Simulation summary

In experiments on LaNiC2 (Amm2), a = 3.956, b = 4.563, c = 6.204 Å (on the paper's own axes). MS2 predicts that LaNiC2 in Amm2 has an a-axis length of 3.976 angstrom, a b lattice parameter of 4.493 angstrom and a unit-cell parameter c of 6.133 angstrom. r2SCAN+rVV10 gives Fe3Al2Si3O12 in Ia-3d a cohesive energy E_coh of 6.16 eV atom⁻¹. HSE06 with spin-orbit coupling gives Cu2ZnSnS4 in I-4 (on the r2SCAN structure) a calculated energy gap of 1.31 eV. LAK predicts that Se5SnSr2 in P21212 has a heat of formation of -1.29 eV atom⁻¹. Experiment gives W (Im-3m) a shear modulus of 160 GPa (bcc, polycrystal), a Young's modulus of 407 GPa (wire), a Poisson's ratio of 0.28 (bulk), a C11 of 523 GPa (single crystal, 293 K) and a C12 of 198 GPa (cubic, single crystal, 293 K). r²SCAN predicts that W has a G_iso of 162 GPa, an aggregate Young's modulus of 417 GPa, an isotropic Poisson's ratio of 0.284, an elastic constant C11 of 557 GPa, an elastic constant C12 of 204 GPa and an elastic constant C13 of 204 GPa. PBE0 predicts that scheelite-type BaMoO4 in I41/a has a G_iso of 25.5 GPa, an aggregate Young's modulus of 67.0 GPa, an isotropic Poisson's ratio of 0.313, an elastic constant C11 of 94.7 GPa, an elastic constant C12 of 50.5 GPa and an elastic constant C13 of 41.9 GPa. r²SCAN gives Au2Hf in I4/mmm an average volume per atom of 18.4 Å³ per atom. revPBE gives Mo5Ge3 in P63/mcm an a-axis length of 7.479 angstrom and a unit-cell parameter c of 5.162 angstrom. LAK predicts that GdPdBi in F-43m has a heat of formation of -0.84 eV atom⁻¹. r2SCANh predicts that α-NiS in P63/mmc has a G_iso of 54.2 GPa, an aggregate Young's modulus of 140 GPa, an isotropic Poisson's ratio of 0.291, an elastic constant C11 of 194 GPa, an elastic constant C12 of 77.2 GPa and an elastic constant C13 of 68.6 GPa. GGA-PBEsol predicts that Fe3Y in R-3m has an average volume per atom of 14.2 Å³ per atom. Experimentally, Cu3Sn (phase not stated) has a formation enthalpy of -30.1 kJ/mol. optB88-vdW predicts that long-period superstructure ε-Cu3Sn has a heat of formation of 0.03 eV atom⁻¹.